BaAu₂Ge (P6₃/mmc) by SevenNet-l3i5 (machine-learned potential) (remark: without LO-TO splitting) => highest optical phonon frequency at Γ 117 cm^-1
Na2Mn3Cl8 (R-3m), spins up-up-down by AM05 => net spin moment 0.38 Bohr magnetons per atom
Bi₂CN₂O₂ (P3̄m1) by mTASK => conduction-band effective mass 0.57 m₀
FePt₂Ni (P4/mmm), (001) plane strained biaxially by +1.5%, remaining dimensions unchanged by rMS-RPBEl => net spin moment 1.27 Bohr magnetons per atom
Ni₂Cu₃ (P3̄m1) by DFT (r2SCAN) => ΔHf 0.30 eV atom⁻¹
Bi₂Sb₂STe₅ (P2/m), +1% (001) biaxial strain by TASK => calculated Eg (direct) 0.610 eV
Co₂FeSi (P4₂/mmc) by DFT (LDA) (remark: doubtful: it includes the strain energy of another functional's geometry) => configurational energy (Fm3̄m ordering taken as zero) 51.19 meV/atom
NiAs-type scandium monotelluride (P6₃/mmc) by hybrid DFT (HSE06) => calculated band gap 0.00 eV
Tl2SrZn2S4 (C2/m) by PET-MAD-S 1.6 (machine-learned potential) => ΔHf -1.11 eV atom⁻¹
GaAlBSb₃ (Cm) by HSE03 => calculated Eg (direct) 0.822 eV, directionally averaged hole effective mass (harmonic mean) 0.140 m₀
TiW2O8 (P-3m1) by r²SCAN+D3(BJ) => mean atomic volume 15.0 Å3/atom
HgI (I4/mmm), at 1 GPa by GW (G0W0 from r²SCAN) => calculated band gap 2.49 eV [measured: HgI (I4/mmm): band gap 2.37 eV (at 300 K, by optical absorption, on a single crystal)]
Ta₆W₅Nb (Immm), -1.5% (001) biaxial strain by DFT (r2SCAN) => cell parameter a 4.513 Å, b-axis lattice constant 6.376 Å, c-axis lattice parameter 13.98 Å, density 17.32 g/cm^3, mean NN distance 2.759 Å, shortest center-to-vertex distance in the Nb coordination polyhedron 2.774 Å
TaPt₆Sb (P4/mmm) by TM => ΔHf -0.43 eV atom⁻¹
Hf₃Nb₃Pt₂ (Pmm2), using the Ta₃Nb₃Pt₂ cell parameters by PET-OMat-S (machine-learned potential) => compression modulus 211 GPa
Mg₂Hf₂Mn (I4/mmm) by v2-sregTM => calculated band gap 0.00 eV